ordered Sn0.5Ge0.25Si0.25 (P3m1), ε_biax = +1.5% in the (0001) plane / PBE (remark: without LO-TO splitting) / top zone-centre optical mode: 316 1/cm
Ta2HfSi6 (C222) / MACE-MPA-0 (machine-learned potential) (remark: without LO-TO splitting) / top zone-centre optical mode: 371 1/cm
CuAu-I ordered InGaAs2 (P-4m2), +1.6% biaxial strain in the (001) plane / LDA (remark: without LO-TO splitting) / top zone-centre optical mode: 239 1/cm
wurtzite aluminium arsenide / r2SCAN (remark: without LO-TO splitting) / top zone-centre optical mode: 368 1/cm [experimental value: AlAs (zinc blende, F-43m): highest zone-centre phonon = 363 cm⁻¹ (Raman)]
YPdAlO4 (I4mm) / MACE-MPA-0 (machine-learned potential) (remark: without LO-TO splitting) / top zone-centre optical mode: 726 1/cm
ordered Cd0.5Zn0.5O (P3m1) / PBE (remark: without LO-TO splitting) / top zone-centre optical mode: 508 1/cm
2H-elemental silicon / spline MEAM (force field) (remark: without LO-TO splitting) / top zone-centre optical mode: 505 1/cm [experimental value: highest zone-centre phonon = 516 cm⁻¹ (4-layer polytype, powder, Raman at room temperature)]
LiPdGa2 (Fm-3m), at p = 15 GPa / r2SCAN (remark: doubtful; without LO-TO splitting) / top zone-centre optical mode: 423 1/cm
NbMnCoAl (F-43m), -1.5% biaxial strain in the (001) plane, other dimensions held / MACE-MPA-0 (machine-learned potential) (remark: without LO-TO splitting) / top zone-centre optical mode: 348 1/cm
CuAu-ordered Ga0.5Al0.5N, -3% [001] uniaxial strain / PBE (remark: without LO-TO splitting) / top zone-centre optical mode: 667 1/cm
ZnCdGa4Se8 (C2) / PET-OMat-S+D3(BJ) (machine-learned potential) (remark: without LO-TO splitting) / top zone-centre optical mode: 263 1/cm
α-stannous selenide, biaxially strained by -2.4% in the (100) plane, cell otherwise fixed / rev-vdW-DF2 (remark: without LO-TO splitting) / top zone-centre optical mode: 175 1/cm
AlBiO3 (R-3), +1.2% biaxial strain in the (0001) plane / r²SCAN+D4 (remark: without LO-TO splitting) / top zone-centre optical mode: 731 1/cm
TiSiC2 (P3m1), +1% [0001] uniaxial strain / PET-MAD-S 1.6 (machine-learned potential) (remark: without LO-TO splitting) / top zone-centre optical mode: 786 1/cm
platinum monogermanide (F-43m) / rSCAN (remark: without LO-TO splitting) / top zone-centre optical mode: 231 1/cm
KCuH3 (Pm-3m) / LDA (remark: without LO-TO splitting) / top zone-centre optical mode: 1063 1/cm